Lattice constant a: calculated and measured

rhombohedral BaBiO3
- calculated, DFT (PBEsol): 6.181 Å
- calculated, r2SCAN meta-GGA: 6.196 Å
- calculated, HSE06 hybrid DFT: 6.175 Å
- lab: 6.179 Å (diffraction)
- lab: 6.173 Å (diffraction)

MgCo2 (P63/mmc)
- calculated, DFT (PBEsol): 4.745 Å
- lab: 4.86 Å (MgZn2 type (C14))
- lab: 4.859 Å (C14)
- lab: 4.855 Å (powder X-ray diffraction)

Tb3Ni7B2 (P63/mmc)
- calculated, DFT (PBE): 5.082 Å
- lab: 5.097 Å (298 K)

SrAl2Ge2 (P-3m1)
- calculated, DFT (PBE): 4.268 Å
- calculated, DFT (PBEsol): 4.215 Å
- lab: 4.216 Å (trigonal CaAl2Si2-type, single crystal, 200 K, single-crystal X-ray diffraction)
- lab: 4.225 Å (trigonal CaAl2Si2-type, 300 K, powder X-ray diffraction)

Ba6Ni5O15 (R32)
- calculated, r2SCAN meta-GGA: 9.93 Å
- lab: 9.889 Å

MgZn2-type UNi2
- calculated, DFT (PBEsol): 4.84 Å
- lab: 4.963 Å (MgZn2 type)
- lab: 4.966 Å (C14, X-ray diffraction)
- lab: 4.97 Å (MgZn2 type (C14))

CaCuO2 (P4/mmm)
- calculated, r2SCAN meta-GGA: 3.833 Å
- calculated, DFT (PBE): 3.877 Å
- calculated, DFT (PBEsol): 3.821 Å
- lab: 3.853 Å (powder)
- lab: 3.85 Å (tetragonal)

tetragonal CsAuCl3 (I4/mmm)
- calculated, DFT (PBE): 7.623 Å
- lab: 7.51 Å (K7_6)

LaAg3Al2 (P6/mmm)
- calculated, r2SCAN meta-GGA: 5.742 Å
- lab: 5.565 Å (diffraction)

Na3As-type K3As
- calculated, HSE06 hybrid DFT: 5.811 Å
- calculated, DFT (PBE): 5.865 Å
- lab: 5.794 Å (Na3As type)
- lab: 5.782 Å (Na3As type)
- lab: 5.78 Å (D0_18)

K3B6O10Cl (R3m)
- calculated, DFT (PBE): 10.16 Å
- calculated, HSE06 hybrid DFT: 10.07 Å
- calculated, PBE0: 10.07 Å
- lab: 10.075 Å (296 K, diffraction)
- lab: 10.062 Å (X-ray diffraction)

La3CuGeS7 (P63)
- calculated, r2SCAN meta-GGA: 10.37 Å
- calculated, DFT (PBEsol): 10.23 Å
- lab: 10.294 Å (hexagonal)
- lab: 10.3 Å (hexagonal)